First-principles data

compound, space group, functional, remark, bulk modulus [GPa], lab value
niobium disulfide, Pa-3, GFN1-xTB (tight binding), doubtful: this method may have relaxed the cell to another structure than the given one, 74, "NbS2 (3-layer polytype, R3m): bulk modulus = 57 GPa (powder X-ray diffraction in a diamond anvil cell to 14 GPa)"